First-principles data

At the r2SCAN+U level, scheelite-type SrCrO<sub>4</sub> shows a bulk modulus of 77 GPa.
At the r²SCAN level, the titanium niobium indium nitride Ti<sub>3</sub>NbIn<sub>2</sub>N<sub>2</sub> (P3m1, no. 156) (remark: the magnetic order is undecided) shows a largest atomic moment of 0.06 μB, a magnetisation of 0.01 T, a size of the spin polarisation at Fermi level of 1 % and a lead of parallel spins over the best other order of 1 meV per magnetic atom.
According to r²SCAN, the titanium iron antimonide Ti<sub>5</sub>FeSb<sub>2</sub> (I4/mcm, no. 140) has a volume of 17.4 Å³/atom. When it is measured, the volume is 17.76 Å³/atom (diffraction).
According to r²SCAN, the iron silicide Fe<sub>2</sub>Si (P-3m1, no. 164) has a magnetisation μ0M in r2SCAN of 0.00 T.
According to r²SCAN, Zr<sub>2</sub>Ir intermetallic (I4/mcm, no. 140) has a shear modulus of 35 GPa and a Young's modulus of 96 GPa.
At the r²SCAN level, the (010) surface of SiO2 (Cm) shows a work function of 7.02 eV. Experimentally, SiO2 (phase not stated) has a work function of 5 eV.
According to r2SCAN+U, the mercury tungsten oxide Hg<sub>2</sub>WO<sub>4</sub> (C2/c, no. 15) has a density of 9.40 g/cm³ and an energy above competing phases of -28 meV/atom.
At the r2SCAN+rVV10 level, the rubidium lithium telluride RbLiTe (P4/nmm, no. 129) shows a bulk modulus of 21 GPa.
According to r²SCAN, the lanthanum nickel arsenide LaNiAs<sub>2</sub> (P4/nmm, no. 129) has a formation energy of -1.00 eV/atom.
At the r²SCAN level, the (001) surface of Tl2CoF4 (I4/mmm) shows a surface energy of 0.11 J/m2.
At the r²SCAN level, Y3AlN (Pm-3m) shows a bulk modulus of 93 GPa.
At the r²SCAN level, Eu3Si4P6 (P21/m) shows a computed band gap of 0.00 eV.
At the r²SCAN level, Si<sub>2</sub>BP (R3m, no. 160) shows a net magnetic moment of 0.00 μB/atom.
According to r²SCAN, Zr4SiC3 (P63/mmc) has a shear strain at the peak stress of 11 % and an ideal shear strength of the (001) planes along a of 11.22 GPa.
According to r²SCAN, the bismuth iron oxide Bi<sub>2</sub>FeO<sub>6</sub> (P321, no. 150) has a density of 8.11 g/cm³ and a cohesive energy of 4.12 eV/atom.
According to r²SCAN, the barium copper sulfide BaCu<sub>2</sub>S<sub>2</sub> (I4/mmm, no. 139) has a net magnetic moment of 0.00 μB/atom.
According to diffusion Monte Carlo on cohesion (with LDA's fixed nodes, against r2SCAN), Ba<sub>2</sub>P<sub>2</sub>Se<sub>6</sub> (P2<sub>1</sub>/c, no. 14) has a correction by diffusion Monte Carlo to the cohesive energy of -0.01 eV per atom.
According to r²SCAN, the lithium copper zirconium selenide Li<sub>2</sub>Cu<sub>2</sub>ZrSe<sub>4</sub> (I-42m, no. 121) has a formation energy of -0.99 eV/atom.
According to r²SCAN, a (110)-oriented surface of calcium carbide CaC<sub>2</sub> (I4/mmm, no. 139) has an ionization energy of 5.17 eV.
According to PBEsol+DMFT at 600 K with a fixed double counting, paramagnetic, the vanadium cobalt silicide VCoSi (Pnma, no. 62) has a paramagnet's gap by DMFT of 0.0 eV, a mass enhancement by DMFT of 1.39, an electronic heat capacity coefficient γ by DMFT, per formula unit of 3.8 mJ/(mol K²), a largest instantaneous local moment along one axis by DMFT of 1.91 μB and a paramagnet's largest lasting local moment along one axis by DMFT of 0.28 μB.
At the r²SCAN level, the lutetium iron boride LuFeB<sub>4</sub> (Pbam, no. 55) shows a formation energy of -0.62 eV/atom.
At the r²SCAN level, the potassium scandium telluride KScTe<sub>2</sub> (R-3m, no. 166) shows a net magnetic moment of 0.00 μB/atom.
According to r2SCAN+rVV10, Sc<sub>2</sub>CSb (P6<sub>3</sub>/mmc, no. 194) has a formation energy of -0.89 eV/atom.
According to r2SCAN+DMFT at 600 K with a fixed double counting, paramagnetic, Fe<sub>8</sub>Ga intermetallic (R-3, no. 148) (double counting: fixed, bands: r2scan, kelvin: 600) has a paramagnet's gap by DMFT of 0.0 eV, a lasting local moment by DMFT of 1.81 μB and a largest instantaneous local moment along one axis by DMFT of 2.35 μB.